WSeTe in P6$_3$mc, hexagonal, sheet, 1 ML by HSE06 (remark: doubtful) => ionization energy 4.94 eV
dhcp Al, (0001)-oriented surface, 7.1 Å thin film by r²SCAN (remark: doubtful) => work function 3.79 eV; vs measured: Al (Fm-3m): work function = 4.08 eV (approximate, electrode metal)
Li$_3$Al$_2$GaO$_6$ in C2/m, monoclinic, (010)-oriented surface, 12.8 Å thin film by PBEsol => ionization energy 6.02 eV
BiSbSeTe2 in P2/m, sheet, 1 layer by r²SCAN+D3(BJ) => calculated smallest direct gap 1.181 eV
RhCoAl$_2$ in P4/mmm, tetragonal, neutral cobalt vacancy defect, 32-atom simulation cell by PBE => density of states within about 0.4 eV of the Fermi level 0.349 states/eV per atom, spin polarisation near the Fermi level 0.80 %, net spin moment of the cell 0.227 μB, largest spin moment on one atom 0.062 μB
TiHfCN in I$\bar{4}$m2, tetragonal, neutral carbon vacancy defect (next to 4 Hf and 2 Ti), 32-site supercell, all Δμ = 0 relative to the elemental phases by MACE-MPA-0 (machine-learned potential) => formation energy 2.01 eV
AlIn$_3$AsSb$_3$ in R3m, rhombohedral by PBE (remark: doubtful: it includes the strain energy of another functional's geometry) => energy of mixing from Al4AsSb3 and In4AsSb3 in the P-43m structure 8.429 meV/atom
FePdSn$_3$Pb in C2, monoclinic by PBEsol => calculated band gap 0.00 eV
TaWGeSi$_3$ in Amm2, orthorhombic, (010)-oriented surface, 6.9 Å thin film by MS2 => density of states within about 0.2 eV of the Fermi level 0.667 states/eV per atom
Ni in Fm-3m, (001) surface, 5.3 Å film by PBE (remark: doubtful) => density of states at the Fermi level 1.687 states/eV per atom
ilmenite-type LiNbO$_3$ in R$\bar{3}$, rhombohedral, (11$\bar{2}$0)-oriented surface, 7.8 Å thin film by PBE => ionization energy 6.97 eV
IrNi$_2$CuPtAl$_5$ in Cm, monoclinic by WC (remark: doubtful: it includes the strain energy of another functional's geometry) => energy of mixing from IrNi2Cu2Al5 and IrNi2Pt2Al5 in the Cm structure 2.140 meV/atom
RbKH2 in R-3m, (11-20) surface, 6.2 Å film by PBE => surface energy 0.28 J/m2
PdNiInSb, (100) film, ca. 7 Å thick, in the ordered crystal's own setting, outermost In sites occupied by Au by optB86b-vdW => work function 4.71 eV
beta-InSe in P63/mmc, sheet, 2 layers by LDA => ionization energy 5.81 eV
Al$_3$As$_2$Sb in Imm2, orthorhombic, (100)-oriented surface, 10.3 Å thin film by TPSS => electron affinity 4.51 eV
PdZn in R-3m by SevenNet-0 (machine-learned potential) => volume 15.1 Å³/atom; vs measured: PdZn (P4/mmm): volume = 14.06 Å³/atom (diffraction)
Ba$_2$CaWO$_6$ in I4/m, tetragonal, substitutional potassium impurity at the barium site, 1 out of 6 by r²SCAN => substitution energy 4.70 eV
GeHf$_2$O$_6$ in C222, orthorhombic by PBEsol => density 4.386 g/cm³, mean distance to the nearest neighbour 1.840 Å, lattice constant a 6.028 Å, lattice constant b 10.12 Å, lattice constant c 6.520 Å, mean distance from Hf to its 4 nearest neighbours 1.943 Å
VF$_2$ in P4$_2$/mnm, tetragonal, (001)-oriented surface, 6.5 Å thin film by PW91 (remark: doubtful: it includes the strain energy of another functional's geometry) => surface energy 0.97 J/m2
Sc2AlN3 in P-3m1, (10-10) surface, 10.7 Å film by PBEsol => surface energy 3.22 J/m2
IrPt$_2$Ni$_5$Si$_8$ in Pm, monoclinic by LDA => density of states within about 0.4 eV of the Fermi level 0.263 states/eV per atom
Zn5S2Se2Te in Imm2 by PBEsol => elastic Debye temperature 285.4 K
AuZn in P63/mmc by PBE => calculated band gap 0.00 eV; vs measured: AuZn (CsCl type, Pm-3m): band gap = 0 eV (a metal, no gap)
ilmenite MgTiO$_3$ by r²SCAN (remark: doubtful: it includes the strain energy of another functional's geometry) => formation energy -3.22 eV/atom; vs measured: formation enthalpy = -1572.6 kJ/mol (trigonal, 298 K)
MgFe$_2$O$_4$ in Imma, orthorhombic by PBEsol => lattice constant a 5.867 Å, lattice constant b 5.867 Å, lattice constant c 8.598 Å
Fe$_2$SeTe in Pmmn, orthorhombic, (100)-oriented surface, 7.8 Å thin film by vdW-DF-cx => work function 4.40 eV
MnNbAs$_2$ in P$\bar{3}$m1, trigonal, (11$\bar{2}$0)-oriented surface, 5.1 Å thin film by PBEsol => net magnetic moment 0.91 μB/atom
MgCd$_2$Hg$_3$Te$_6$ in P3m1, trigonal, neutral cadmium vacancy defect (site 2 of 2), 36-site supercell, all Δμ = 0 relative to the elemental phases by PET-MAD-S 1.6 (machine-learned potential) => formation energy 2.55 eV
beta-AgI, substitutional zinc impurity at the silver site, 5.56% Zn doping by PBEsol => lattice constant a 4.564 Å, lattice constant c 7.471 Å, mean distance from the doped site to its 4 nearest neighbours 2.826 Å, change in volume per atom 0.505 %
inverse perovskite LiSrH$_3$, neutral lithium vacancy defect, 40-site supercell, all Δμ = 0 relative to the elemental phases by LDA => formation energy 3.03 eV
FeSi-type RhSn, (001)-oriented surface, 7.6 Å thin film by LDA => density of states within about 0.2 eV of the Fermi level 0.594 states/eV per atom